DFT results

formula & symmetry & system & theory & result & lab value \\
\hline
Al6N5P & P3m1 & - & PET-OMat-S (machine-learned potential) & formation energy per atom -1.2 eV per atom & - \\
CsO & Fm-3m, No. 225 & at 1 GPa & PBE & cell volume per atom 25 Å³ per atom & CsO (Immm) at ambient pressure: volume 26.11 Å³/atom (diffraction) \\
Mo4AlS8 & F-43m & +1.5% biaxial strain in the (001) plane & LDA & net magnetization 0.0 μB per atom & - \\
As2Mg3 & Pn-3m, No. 224 & (001) biaxial strain, ε∥ = +2.4%, ε⊥ = 0 & PBEsol & lowest Γ-point phonon frequency excluding acoustic modes (imaginary reported as negative) -42.62 cm⁻¹ & - \\
O2Ti & P-3m1, No. 164 & - & optB88-vdW & cell volume per atom 12 Å³ per atom & O2Ti (P42/mnm): volume 10.41 Å³/atom (diffraction) \\
fluorite-type PtGa2 & Fm-3m & - & PBEsol & cell volume per atom 17 Å³ per atom & volume 17.21 Å³/atom (diffraction) \\
BaBi2MnNb & I-4m2, No. 119 & - & SevenNet-0 (machine-learned potential) & lowest Γ-point phonon frequency excluding acoustic modes (imaginary reported as negative) 35.43 cm⁻¹ & - \\
CrN4Nb2Ti & P2/m, No. 10 & - & HSEsol & largest on-site spin moment 2.381 μB & - \\